compound	space group	case	method	remark	result	expt.
TaZrTi₂Si₈	Amm2	-	r²SCAN+SOC	-	density of states within about 0.4 eV of the Fermi level 0.323 states/eV per atom	-
simple cubic Si	-	at 10 GPa	LAK	-	density of states within about 0.4 eV of the Fermi level 0.368 states/eV per atom	-
Ge₉Sn₂Si	Cm	+1.5% uniaxial strain along [001]	DFT-r2SCAN	-	density of states within about 0.4 eV of the Fermi level 0.030 states/eV per atom; energy relative to the unstrained cell 2.000 meV/atom; uniaxial stress, positive in tension 1.751 GPa	-
Cr2OSe	P-4m2	spins ferromagnetic	LDA+U	-	density of states within about 0.4 eV of the Fermi level 0.256 states/eV per atom; spin polarisation near the Fermi level 0.26 %; largest spin moment on one atom 3.473 μB	-
ZrNbSe₄	P3̄m1	-	DFT-PBE	-	density of states within about 0.4 eV of the Fermi level 0.402 states/eV per atom	-
Mn₃SnC	R3̄m	-	DFT (LDA)	-	density of states within about 0.4 eV of the Fermi level 0.939 states/eV per atom; largest spin moment on one atom 1.398 μB	Mn3SnC (cubic antiperovskite, Pm-3m): ordered moment = 2.4 μB (powder, for Mn, neutron diffraction)
Si₈CGe₇	Amm2	+2% uniaxial strain along [100]	DFT-r2SCAN	-	density of states within about 0.4 eV of the Fermi level 0.056 states/eV per atom; energy relative to the unstrained cell 3.763 meV/atom; uniaxial stress, positive in tension 3.034 GPa	-
MgCu2O3	P4mm	at 3 GPa	DFT (LDA)	doubtful	density of states within about 0.4 eV of the Fermi level 0.316 states/eV per atom	-
Hf₅Si₃	P6₃/mcm	-	optB86b-vdW	doubtful: the average over energy may be far from the value at the Fermi level itself, and can even change the other way	density of states within about 0.4 eV of the Fermi level 0.481 states/eV per atom	-
Ni₂ZnGa	Pmm2	+0.75% uniaxial strain along [001]	DFT-PBE	-	density of states within about 0.4 eV of the Fermi level 0.521 states/eV per atom; energy relative to the unstrained cell -0.001 meV/atom; uniaxial stress, positive in tension 0.007 GPa	-
Hf₅NbC₆	C2/m	-2% biaxial strain in the (001) plane	DFT-PBEsol	-	density of states within about 0.4 eV of the Fermi level 0.190 states/eV per atom	-
Mo3IrO8	R-3	-2.4% biaxial strain in the (0001) plane, other dimensions held	DFT-r2SCAN	-	density of states within about 0.4 eV of the Fermi level 0.217 states/eV per atom; spin polarisation near the Fermi level 76.74 %; largest spin moment on one atom 1.024 μB	-
CsW₃O₉	P6/mmm	+1% uniaxial strain along [0001]	DFT-PBEsol	-	density of states within about 0.4 eV of the Fermi level 0.121 states/eV per atom; energy relative to the unstrained cell 2.211 meV/atom; uniaxial stress, positive in tension 5.346 GPa	-
Al₆N₅P	P3m1	+1% biaxial strain in the (0001) plane	RPBE	-	density of states within about 0.4 eV of the Fermi level 0.058 states/eV per atom	-
TaW₂ReSe₈	Pmm2	+0.8% uniaxial strain along [001]	PBE+D3(BJ)	-	density of states within about 0.4 eV of the Fermi level 0.380 states/eV per atom; spin polarisation near the Fermi level 2.49 %; energy relative to the unstrained cell 0.652 meV/atom; uniaxial stress, positive in tension 1.217 GPa	-
Fe₆Co₅Ni	Cmmm	-1% biaxial strain in the (001) plane	DFT-r2SCAN	-	density of states within about 0.4 eV of the Fermi level 0.620 states/eV per atom; spin polarisation near the Fermi level -57.49 %; largest spin moment on one atom 3.076 μB; energy relative to the unstrained cell 1.596 meV/atom; mean in-plane stress, positive in tension -2.247 GPa	-
HfMo₂N₃	C2/m	+0.8% uniaxial strain along [010]	DFT-r2SCAN	-	density of states within about 0.4 eV of the Fermi level 0.341 states/eV per atom; energy relative to the unstrained cell 0.975 meV/atom; uniaxial stress, positive in tension 3.281 GPa	-
Co₁₅Al₄	P4/mmm	-3% biaxial strain in the (001) plane	DFT-PBEsol	-	density of states within about 0.4 eV of the Fermi level 1.438 states/eV per atom; spin polarisation near the Fermi level -64.68 %; largest spin moment on one atom 1.799 μB; energy relative to the unstrained cell 4.589 meV/atom; mean in-plane stress, positive in tension -2.848 GPa	-
Co₂Ni₃Si₁₀	Immm	-	DFT-PBEsol	-	density of states within about 0.4 eV of the Fermi level 0.168 states/eV per atom	-
V12AlSn3	Pmmm	at 5 GPa	DFT-r2SCAN	doubtful	density of states within about 0.4 eV of the Fermi level 1.131 states/eV per atom	-
HfMn₃Fe₃SiGe₅	P2	-1.6% biaxial strain in the (100) plane	AM05	-	density of states within about 0.4 eV of the Fermi level 0.730 states/eV per atom; spin polarisation near the Fermi level -26.61 %; largest spin moment on one atom 1.682 μB	-
Hf₄MoTa₅Si₆	P3	-	DFT-PBEsol	doubtful: the average over energy may be far from the value at the Fermi level itself, and can even change the other way	density of states within about 0.4 eV of the Fermi level 0.662 states/eV per atom	-
WCr3O8	Cmmm	-	DFT-r2SCAN	-	density of states within about 0.4 eV of the Fermi level 0.184 states/eV per atom; spin polarisation near the Fermi level 98.50 %; largest spin moment on one atom 2.636 μB	-
TaMo₃S₅Te₃	Pm	-1.2% biaxial strain in the (001) plane	PBE+D3(BJ)	-	density of states within about 0.4 eV of the Fermi level 0.287 states/eV per atom; energy relative to the unstrained cell 3.982 meV/atom; mean in-plane stress, positive in tension -2.610 GPa	-
PtCu₅Sn₆	C2/m	+2% biaxial strain in the (001) plane	DFT-PBEsol	-	density of states within about 0.4 eV of the Fermi level 0.344 states/eV per atom; energy relative to the unstrained cell 6.415 meV/atom; mean in-plane stress, positive in tension 2.887 GPa	-
Ti₃C₂Si	P6₃/mmc	-	DFT-PBEsol	-	density of states within about 0.4 eV of the Fermi level 0.302 states/eV per atom	-
C14 TiFe₂	-	+2.4% uniaxial strain along [0001]	DFT-PBE	doubtful	density of states within about 0.4 eV of the Fermi level 1.141 states/eV per atom; spin polarisation near the Fermi level -8.23 %; largest spin moment on one atom 1.701 μB; energy relative to the unstrained cell 5.660 meV/atom; uniaxial stress, positive in tension 6.097 GPa	TiFe2 (P63/mmc): ordered moment = 1.4 μB (for Fe, the largest, on the 6h site, at 4 K)
LiPbTiH₆	P4₂/mmc	-	AM05	-	density of states within about 0.4 eV of the Fermi level 0.296 states/eV per atom	-
HfNb₂N₃	P2/m	at 5 GPa	DFT-PBEsol	-	density of states within about 0.4 eV of the Fermi level 0.398 states/eV per atom	-
GeGa₄Te₇	P3̄m1	-	WC	-	density of states within about 0.4 eV of the Fermi level 0.453 states/eV per atom	-
CrTi6C4Ge	P-6m2	-	DFT-PBEsol	doubtful: the run may have ended in a false, metastable or unconverged electronic or spin state	density of states within about 0.4 eV of the Fermi level 0.620 states/eV per atom; largest spin moment on one atom 0.000 μB	-
ordered In₁.₅Al₁.₅NAs₂	P3m1	-	revPBE+D3(BJ)	-	density of states within about 0.4 eV of the Fermi level 0.117 states/eV per atom	-